Computed values

| crystal | space group | system | method | remark | result | experiment |
|---|---|---|---|---|---|---|
| CaMoS4 | I41/a, #88 | - | PBEsol | - | bulk modulus 43 GPa | - |
| cubic boron arsenide | - | at 3 gigapascals | GFN1-xTB (tight binding) | - | calculated band gap 1.21 eV | BAs (zincblende, F-43m) at ambient pressure: band gap = 1.82 eV |
| Ba3Au2Cd2As4 | P-3m1 | - | TPSS | doubtful: it includes the strain energy of another functional's geometry | formation energy -0.81 eV/atom | - |
| ordered Mg0.6Zn0.4O | C2/m, #12 | +0.75% biaxial strain parallel to (010) | HSE06 | - | lattice constant a 10.00 Å; lattice constant b 2.981 Å; lattice constant c 7.380 Å; density 4.920 g/cm³; mean distance to the nearest neighbour 2.114 Å; shortest distance from Mg to its first shell of neighbours 2.106 Å | - |
| InSnSb | P63mc, #186 | - | LDA | doubtful | density of states within about 0.2 eV of the Fermi level 0.411 states/eV per atom | - |
| NaAgF2 | C2/m | - | PBEsol | - | static dielectric constant 5.2 | - |
| Y3Fe2Cd | P4/mmm, #123 | - | HSE06 | - | calculated band gap 0.00 eV | - |
| ZnAg5 | P4/mmm | - | PBEsol | - | resistivity times mean free path, ρλ (along c) 9.495 10⁻¹⁶ Ω m² | - |
| La2NiIr | Cm | - | r²SCAN | - | density of states within about 0.4 eV of the Fermi level 0.962 states/eV per atom; highest zone-centre vibration of the computed cell 257.8 cm⁻¹; energy of mixing from LaIr and LaNi in the R-3m structure -54.50 meV/atom | - |
| BaAg2AuZn | I4mm, #107 | - | r²SCAN | - | volume 23.5 Å³/atom | - |
| cubic tin telluride | - | - | PBEsol | - | volume 30.8 Å³/atom | volume = 31.11 Å³/atom (diffraction) |
| BaPdTe | F-43m, #216 | - | r2SCAN-L | - | hole mass (harmonic mean over directions) 0.271 m_e | - |
| Ti3Ta3C4N2 | P4mm, #99 | - | PBEsol | - | formation energy -1.09 eV/atom | - |
| ordered AuIn0.5Al1.5 | P-4m2, #115 | - | MACE-MPA-0 (machine-learned potential) | - | shear modulus (Hill average) 30.05 GPa; Young's modulus (Hill average) 80.62 GPa; elastic constant C11 128.2 GPa; elastic constant C12 55.07 GPa; elastic constant C13 69.23 GPa; elastic constant C33 120.4 GPa | - |
| Zr2MoRu | Fm-3m, #225 | - | HSE06 | - | volume 17.6 Å³/atom | - |
| Cs2Li4AsSb | Pmm2 | - | PBEsol+D3(BJ)+SOC | - | lowest optical phonon at the zone centre (negative if imaginary) 34.39 cm⁻¹ | - |
| MgNi2Al | P4/mmm, #123 | under uniaxial strain of +0.75% in the [110] direction | HSE06 | - | volume 12.8 Å³/atom | - |
| TiNiCuAl | F-43m | at 12 GPa | PET-OMAD-S (machine-learned potential) | - | volume 11.9 Å³/atom | - |
| SnPtS2Se2 | C2/m, #12 | - | r2SCAN+D3(BJ) | doubtful | mean electron effective mass 0.49 m_e | - |
| Mg4PtCu | I422, #97 | - | LDA | - | lowest optical phonon at the zone centre (negative if imaginary) 136.3 cm⁻¹ | - |
| CaLaCuGa | F-43m, #216 | - | HSE06 | - | density of states within about 0.2 eV of the Fermi level 0.549 states/eV per atom; mean Fermi velocity 4.970 10⁵ m/s; shear modulus (Hill average) 26.62 GPa; Young's modulus (Hill average) 67.34 GPa; elastic constant C11 72.83 GPa; elastic constant C12 35.09 GPa | - |
| NbTe2Br2 | P-1 | +4.5% biaxial strain in the (001) plane | M06-HF | - | calculated band gap 5.88 eV | - |
| TiZr4Zn3 | P4/mmm, #123 | - | HSE06 | - | calculated band gap 0.00 eV | - |
| MgSiSb2 | I-42d, #122 | - | HSE06 | - | density 4.086 g/cm³; mean distance to the nearest neighbour 2.642 Å; lattice constant a 6.379 Å; lattice constant c 11.82 Å; mean distance from Si to its 4 nearest neighbours 2.583 Å | - |
| LiBGeO4 | I-4, #82 | - | PBEsol | - | formation energy -2.18 eV/atom | - |
| GaSbSSe2 | P3m1, #156 | - | HSE06+D3(BJ) | - | calculated smallest direct gap 0.691 eV | - |
| WZrTe4 | R3m, #160 | - | TM | - | calculated band gap 0.00 eV | - |
| Sr2LaRuO6 | P-1, #2 | - | WC | not the ground state | net magnetic moment 0.30 μB/atom | - |
| SrCaRh4Sn4 | Cmmm, #65 | under uniaxial strain of +3% in the [001] direction | HSE12s | - | density of states within about 0.2 eV of the Fermi level 0.344 states/eV per atom; energy relative to the unstrained cell 7.629 meV/atom; uniaxial stress, positive in tension 3.362 GPa | - |
| BaSr3Pt2I2 | Pm, #6 | - | PBEsol | - | bulk modulus 32 GPa | - |
| Zn4SSeTe2 | I-42m, #121 | - | MACE-MPA-0 (machine-learned potential) | - | formation energy -0.59 eV/atom | - |
| MoNi2Cu | P4/mmm, #123 | - | MS-B86bl | - | density of states within about 0.2 eV of the Fermi level 0.710 states/eV per atom | - |